{"formula": "2H-SiC", "case": "initialized in the wurtzite phase", "xc": "EDIP (force field)", "volume [Å3/atom]": 10, "experimental value": "volume = 10.34 Å³/atom (diffraction)"}
{"formula": "Mg6ZnO7", "sg": "C2/m", "xc": "rigid-ion Morse (force field)", "shear modulus (VRH average) [GPa]": 102.4, "E_Hill [GPa]": 256.2, "Poisson's ratio ν_H in the Hill approximation": 0.251, "speed of sound (longitudinal, polycrystalline) [km/s]": 8.713, "v_t (polycrystal) [km/s]": 5.027, "θ_D from the mean sound velocity [K]": 785.7}